DFT results

r2SCAN+rVV10 predicts that RaBiO2Br (C2/m, monoclinic) has a cell volume per atom of 24.0 Å³/atom.

DFT (r2SCAN) gives Zr3Ta2Al3B (P6_3/mcm, hexagonal) a cell volume per atom of 17.5 Å³/atom.

DFT (r2SCAN) predicts that Rb2SrGeSe4 (P2_12_12, orthorhombic) has a cell volume per atom of 35.3 Å³/atom.

DFT (r2SCAN) predicts that SbBO4 (I-4) has a cell volume per atom of 13.2 Å³/atom.

DFT (r2SCAN) predicts that U3Os3Sb4 (I-42d) has a cell volume per atom of 22.6 Å³/atom.

DFT (r2SCAN) gives K2Na2BaSb2 (R-3m) a cell volume per atom of 35.9 Å³/atom.

DFT (r2SCAN) predicts that ZrNi2Pt (Cmcm) has a cell volume per atom of 14.1 Å³/atom.

In experiments on TaRhSi (Pnma), the volume is 14.51 Å³/atom (diffraction). DFT (r2SCAN) gives TaRhSi (Pnma, orthorhombic) a cell volume per atom of 14.5 Å³/atom.

Experimentally, K2Pb2O3 (I213) has a volume of 21.31 Å³/atom (diffraction). r2SCAN+rVV10 gives K2Pb2O3 (I2_13, cubic) a cell volume per atom of 20.8 Å³/atom.

DFT-PBEsol predicts that AcPt2Be2C (I4/mmm, tetragonal) has a cell volume per atom of 15.1 Å³/atom.

hybrid DFT (HSE06) predicts that NaZn2ScO4 (R-3m, rhombohedral) has a cell volume per atom of 11.8 Å³/atom.

DFT (r2SCAN) predicts that Sm2Te3 (Pnma, orthorhombic) has a cell volume per atom of 32.0 Å³/atom.

DFT (r2SCAN) gives Hf4C3N (Pm-3m, cubic) a cell volume per atom of 12.3 Å³/atom.

hybrid DFT (HSE06) gives InTiTaO6 (P4_2nm, tetragonal) a cell volume per atom of 11.6 Å³/atom.

DFT (r2SCAN) gives TlTiTaSe4 (P3m1, trigonal) a cell volume per atom of 23.1 Å³/atom.

r2SCAN+rVV10 predicts that LiInGeS4 (I-4) has a cell volume per atom of 22.3 Å³/atom.

r2SCAN+U predicts that CuCrF6 (R-3, rhombohedral) has a cell volume per atom of 11.1 Å³/atom.

DFT (r2SCAN) predicts that Li2PtP (R3m) has a cell volume per atom of 14.7 Å³/atom.

When (NO2)BF4 (P21/c) is measured, the volume is 12.36 Å³/atom (100 K, diffraction). optB86b-vdW gives (NO2)BF4 (I-4, tetragonal) a cell volume per atom of 14.3 Å³/atom.

Measurements on PbBPO5 (P3121) find a volume of 11.55 Å³/atom (diffraction). DFT (r2SCAN) gives stillwellite-type PbBPO5 a cell volume per atom of 11.9 Å³/atom.

HSE06+D3 predicts that SrAlSiH (P-3m1, trigonal) has a cell volume per atom of 18.3 Å³/atom.

When K2MgH4 (I4/mmm) is measured, the volume is 15.82 Å³/atom (diffraction). DFT (r2SCAN) predicts that K2MgH4 (I4/mmm, tetragonal) has a cell volume per atom of 15.6 Å³/atom.

HSE06+D3 predicts that KPt4Ge (P-6m2, hexagonal) has a cell volume per atom of 18.0 Å³/atom.

DFT (r2SCAN) gives BaNiSi3 (I4mm, tetragonal) a cell volume per atom of 18.5 Å³/atom.